## ordered Al0.5Ga0.5As (P3m1, trigonal), 2:2 superlattice
GGA-PBEsol results
K0: 72 GPa

## SrNaInHg (P4/mmm, tetragonal), 2:2 superlattice
r²SCAN results
ΔEf: -0.4 eV atom⁻¹

## zinc-blende Si0.5Ge0.5 (F-43m, cubic), 1:1 superlattice
GGA-PBEsol results
V/N: 21 Å³/atom

## MgInH3 (Pm-3m, cubic)
MACE-MPA-0 (machine-learned potential) results
ΔEf: 0.0 eV atom⁻¹

## Ti2TaNbSi2Ge2 (Pmm2, orthorhombic), 2:2 superlattice
AM05 results
ΔEf: -0.4 eV atom⁻¹

## Cd2MgZnSeTe3 (Pmm2), 2 + 2 superlattice
PET-OMat-S (machine-learned potential) results
ΔEf: -0.6 eV atom⁻¹

## Sr2ZrTiO6 (Pmm2, orthorhombic)
r²SCAN results
V/N: 13 Å³/atom

## CdZnSeS (Pmm2), 1 + 1 superlattice
GGA-PBEsol results
directionally averaged hole effective mass (harmonic mean): 0.251 m0

## FeCoPdPtB4 (P1, triclinic), 2:2 superlattice
SevenNet-0 (machine-learned potential) results
remark: doubtful: it relaxed to a cell whose proportions differ from the given one's by over 8%
Hill shear modulus: 33.81 GPa
E_Hill: 96.26 GPa

## NaAgIn2Se4 (I-4, tetragonal), 1:1 superlattice
PET-OMat-S+D3(BJ) (machine-learned potential) results
V/N: 29 Å³/atom

## HfSe2 (hafnium diselenide), 2D sheet, bilayer, parallel stacking, Se above subsurface Se
GGA-PBE results
CBM depth below vacuum: 5.0 eV

## InS (indium monosulfide), 2D sheet, two monolayers stacked with a 180° twist, sulfur over hollow sites
HSE06@PBE results
computed band gap: 2.0 eV

## HfZrTi2Nb2N6 (P3m1, trigonal), 1:1 superlattice
PET-OMAD-S (machine-learned potential) results
K0: 271 GPa

## Hf2S2TeSe (P2/m), 2 + 2 superlattice
HSE06 results
computed band gap: 0.0 eV

## NbSe2 (niobium diselenide), 2D sheet, 2L, θ = 180°, Se atop Se
r²SCAN results
DOS near EF (about ±0.2 eV): 0.866 states/eV per atom

## Ba2F2IBr (P4mm, tetragonal), 1:1 superlattice
LDA results
computed band gap: 4.1 eV

## CdCl2, sheet
r²SCAN results
computed direct band gap: 4.663 eV

## MoNiCuIr (Pmmm, orthorhombic)
LDA results
DOS near EF (about ±0.4 eV): 1.067 states/eV per atom

## MgCdGe2As4 (P2221, orthorhombic), 2:2 superlattice
r²SCAN results
directionally averaged hole effective mass (harmonic mean): 0.115 m0

## CdHgZnSe3 (P3m1, trigonal)
GGA-PBEsol results
ΔEf: -0.4 eV atom⁻¹

## Ge2SeS (Pmc21)
GW (G0W0 from PBE) results
computed band gap: 1.2 eV
experiment: Ge2SeS (alloy, Pnma): band gap 1.38 eV (polarised absorption and photoreflectance)

## CdF2 (cadmium(II) fluoride), 2D sheet, 2L, θ = 180°, F atop F
LDA results
VBM depth below vacuum: 9.2 eV

## GeBrI, sheet, two layers, turned 180°, I over I
GGA-PBE results
remark: doubtful
CBM depth below vacuum: 4.5 eV

## Ni (nickel) (Fm-3m, cubic)
GGA-PBE results
net magnetization: 0.6 μB/atom
experiment: saturation moment per atom 0.6 μB (bulk)

## YTaO4 (yttrium tantalate) (I-4m2, tetragonal)
GGA-PBEsol results
remark: doubtful
conduction-band effective mass: 0.49 m0

## GeBi2SeTe3, 2D sheet, double layer, 180° relative rotation, Se over a deeper Te site
LDA results
remark: doubtful: it includes the strain energy of another functional's geometry
bilayer binding energy: 0.233 J m-2

## FeCoB2 (Amm2, orthorhombic)
GGA-PBE results
remark: doubtful: it includes the strain energy of another functional's geometry
ΔEf: -0.4 eV atom⁻¹

## ordered PtGe0.5Si0.5 (Pmc21, orthorhombic)
MACE-MPA-0 (machine-learned potential) results
θD^el: 269.8 K

## CoNiPd (P3m1, trigonal)
PET-OMat-S (machine-learned potential) results
elastic stiffness constant C44: 69.55 GPa
ω_max(Γ) of the simulation cell: 270.5 1/cm

## Nb2SSeTe2 (P3m1, trigonal)
rev-vdW-DF2 results
remark: doubtful
DOS near EF (about ±0.4 eV): 0.772 states/eV per atom

## LaLuGeI2, 2D sheet, bilayer, 180° twist, I on top of Ge
PET-OMAD-S+D3(BJ) (machine-learned potential) results
bilayer binding energy: 0.418 J m-2

## FeNiB2 (Pmc21, orthorhombic)
GGA-PBE results
remark: doubtful: it includes the strain energy of another functional's geometry
ΔEf: -0.3 eV atom⁻¹